Calculated properties

We ran r²SCAN+rVV10 on Rb3K2AuP2 (R-3m) and found that its V/N is 31.2 Å3/atom.

When Sc3Mg2Ag3 (Immm) is calculated with r²SCAN, the V/N is 20.5 Å3/atom.

We ran r²SCAN on Li2SnN2 (P-3m1) and found that its V/N is 10.0 Å3/atom.

We ran r²SCAN on RbKRh2O4 (P-6m2) and found that its V/N is 13.0 Å3/atom.

When Cs2Ce2CrSe6 (C2/m) is calculated with r²SCAN+rVV10, the V/N is 33.3 Å3/atom.

When SrTiRhP2 (I-4m2) is calculated with r²SCAN, the V/N is 19.4 Å3/atom.

When ZnPtIrO6 (P-31c) is calculated with r²SCAN, the V/N is 11.0 Å3/atom.

We ran r²SCAN+rVV10 on C15H13Br3N2O3 (P-1) and found that its V/N is 11.3 Å3/atom.

We ran r²SCAN on Na2IrH2F8 (C2/m) and found that its V/N is 11.4 Å3/atom.

When ScVO2(SeO3)2 (P21/c) is measured, the volume is 13.42 Å³/atom (298 K, diffraction). When ScVO2(SeO3)2 (P21/c) is calculated with r²SCAN, the V/N is 14.7 Å3/atom.

When KBiZn2Cl8 (R-3) is calculated with r²SCAN+rVV10, the V/N is 26.3 Å3/atom.

We ran r²SCAN+rVV10 on Zr3VTe8 (C2/m) and found that its V/N is 30.8 Å3/atom.

When Y4Bi2N (I4/mmm) is calculated with r²SCAN+rVV10, the V/N is 25.2 Å3/atom.

When CoAgSn4 (C2/c) is calculated with r²SCAN, the V/N is 23.3 Å3/atom.

When Sr2GdCu2GaO7 (Ima2) is calculated with r²SCAN+U, the V/N is 13.1 Å3/atom.

We ran r²SCAN on MgCu4Ga (F-43m) and found that its V/N is 13.4 Å3/atom.

We ran r²SCAN on Rh3CuIn4 (I4/mmm) and found that its V/N is 16.5 Å3/atom.

When Cs3B3O4(OH)4·2H2O (Cmc21) is calculated with r²SCAN, the V/N is 11.9 Å3/atom.

When InAlWO6 (P-31c) is calculated with r²SCAN, the V/N is 11.0 Å3/atom.

When Tl2PrBiS4 (P2/m) is calculated with r²SCAN+rVV10, the V/N is 27.5 Å3/atom.

We ran r²SCAN+rVV10 on RaGa2Se4 (Cccm) and found that its V/N is 30.0 Å3/atom.

Measurements on La2CuInSe5 (Pnma) find a volume of 24.26 Å³/atom (295 K, diffraction). We ran r²SCAN on La2CuInSe5 (Cmc21) and found that its V/N is 24.4 Å3/atom.

We ran r²SCAN on LaAgInGa2 (I-4m2) and found that its V/N is 21.9 Å3/atom.

We ran r²SCAN on UNiB4 (I4/mmm) and found that its V/N is 10.0 Å3/atom.